Computed values

Within r²SCAN, Reuss's bound at 300 K, NiFe3P4 (Pm, No. 6) is found to have a r2SCAN-calculated K_Reuss at 300 K of 150.4 GPa.
sodalite-type tetracalcium trialuminate was studied in r²SCAN, Reuss's bound at 300 K, where its r2SCAN-calculated K_Reuss at 300 K equals 98.6 GPa.
Ba2Hf7O16 (R-3) was studied in r²SCAN, Reuss's bound at 300 K, where its r2SCAN-calculated K_Reuss at 300 K equals 189.7 GPa.
Within r²SCAN, Reuss's bound at 300 K, Ga2BaSiSe6 (P1, No. 1) is found to have a r2SCAN-calculated K_Reuss at 300 K of 27.6 GPa.
LaIr6B4 (P6/mmm) was studied in r²SCAN, Reuss's bound at 300 K, where its r2SCAN-calculated K_Reuss at 300 K equals 234.5 GPa.
antiperovskite AlLa3N (Pm-3m, No. 221) was studied in r²SCAN, Reuss's bound at 300 K, where its r2SCAN-calculated K_Reuss at 300 K equals 67.2 GPa.
PtTi2 (Fd-3m, No. 227) was studied in r²SCAN, Reuss's bound at 300 K, where its r2SCAN-calculated K_Reuss at 300 K equals 166.8 GPa.
AlInCu2Se4 (I-4, No. 82) was studied in r²SCAN, Reuss's bound at 300 K, where its r2SCAN-calculated K_Reuss at 300 K equals 63.6 GPa.
triclinic CaSi2O5 was studied in r²SCAN, Reuss's bound at 300 K, where its r2SCAN-calculated K_Reuss at 300 K equals 114.7 GPa. Experiment gives CaSi2O5 (titanite structure, A2/a, C2/c) a bulk modulus of 178.2 GPa (isothermal, high-pressure phase, K' fixed at 4, high-pressure X-ray diffraction).
Within r²SCAN+rVV10, Reuss's bound at 300 K, Nb3Te4Se2 (C2/m, No. 12) is found to have a r2SCAN-calculated K_Reuss at 300 K of 29.8 GPa.
α-bismuth(III) oxide (P2_1/c, No. 14) was studied in r²SCAN+rVV10, Reuss's bound at 300 K, where its r2SCAN-calculated K_Reuss at 300 K equals 58.2 GPa. As measured, it has a bulk modulus of 85.4 GPa (alpha, monoclinic, powder, 300 K, high-pressure synchrotron XRD).
Within r²SCAN, Reuss's bound at 300 K, HgSc2N (Cmcm, No. 63) is found to have a r2SCAN-calculated K_Reuss at 300 K of 108.7 GPa.
Within r²SCAN, Reuss's bound at 300 K, Pd2Ta (Immm, No. 71) is found to have a r2SCAN-calculated K_Reuss at 300 K of 211.9 GPa.
diplatinum silicide (I4/mmm, No. 139) was studied in r²SCAN, Reuss's bound at 300 K, where its r2SCAN-calculated K_Reuss at 300 K equals 216.4 GPa.
stannite GaZn2CuS4 was studied in r²SCAN, Reuss's bound at 300 K, where its r2SCAN-calculated K_Reuss at 300 K equals 78.9 GPa.
Within r²SCAN, Reuss's bound at 300 K, monticellite (calcium magnesium orthosilicate) (Pnma, No. 62) is found to have a r2SCAN-calculated K_Reuss at 300 K of 104.0 GPa. In experiments on it, the bulk modulus is 113 GPa (olivine, single crystal, 300 K, isothermal, K' fixed at 4, natural sample with minor Fe, high-pressure X-ray diffraction).
Within r²SCAN, Reuss's bound at 300 K, Cr2BaO4 (Pmmn, No. 59) is found to have a r2SCAN-calculated K_Reuss at 300 K of 124.0 GPa.
HfGeO4 (I41/a) was studied in r²SCAN, Reuss's bound at 300 K, where its r2SCAN-calculated K_Reuss at 300 K equals 227.1 GPa. As measured, it has a bulk modulus of 242 GPa (high-pressure angle-dispersive powder X-ray diffraction).
Within r²SCAN, Reuss's bound at 300 K, AlZn2CuS4 (I-4, No. 82) is found to have a r2SCAN-calculated K_Reuss at 300 K of 80.5 GPa.
Li2Rb2GeO4 (P-1, No. 2) was studied in r²SCAN, Reuss's bound at 300 K, where its r2SCAN-calculated K_Reuss at 300 K equals 40.1 GPa.
Within r²SCAN, Reuss's bound at 300 K, Tl2Pr (Cmmm, No. 65) is found to have a r2SCAN-calculated K_Reuss at 300 K of 47.1 GPa.
Sc4Se3S (Cmmm, No. 65) was studied in r²SCAN, Reuss's bound at 300 K, where its r2SCAN-calculated K_Reuss at 300 K equals 86.0 GPa.
Cr4SiS8 (F-43m, No. 216) was studied in r²SCAN, Reuss's bound at 300 K, where its r2SCAN-calculated K_Reuss at 300 K equals 63.3 GPa.
potassium europium double molybdate (P-1, No. 2) was studied in r²SCAN, Reuss's bound at 300 K, where its r2SCAN-calculated K_Reuss at 300 K equals 44.7 GPa.
Ag8Cu (I4/mmm, No. 139) was studied in r²SCAN, Reuss's bound at 300 K, where its r2SCAN-calculated K_Reuss at 300 K equals 97.3 GPa.
Co3Fe4 (R-3m, No. 166) was studied in r²SCAN, Reuss's bound at 300 K, where its r2SCAN-calculated K_Reuss at 300 K equals 191.8 GPa.
Within r²SCAN, Reuss's bound at 300 K, Nb3AsTe3 (P6_3/m, No. 176) is found to have a r2SCAN-calculated K_Reuss at 300 K of 66.4 GPa.
Within r²SCAN, Reuss's bound at 300 K, Ti2Sc2N3 (C2/m, No. 12) is found to have a r2SCAN-calculated K_Reuss at 300 K of 181.6 GPa.
Pd7Fe5 (P4/mmm, No. 123) was studied in r²SCAN, Reuss's bound at 300 K, where its r2SCAN-calculated K_Reuss at 300 K equals 169.1 GPa.
LaRhP (I41md) was studied in r²SCAN, Reuss's bound at 300 K, where its r2SCAN-calculated K_Reuss at 300 K equals 118.8 GPa.
Within r²SCAN, Reuss's bound at 300 K, Ni2LaP2 (I4/mmm, No. 139) is found to have a r2SCAN-calculated K_Reuss at 300 K of 102.1 GPa.
Cu4Zr3Si4 (Immm, No. 71) was studied in r²SCAN, Reuss's bound at 300 K, where its r2SCAN-calculated K_Reuss at 300 K equals 149.2 GPa.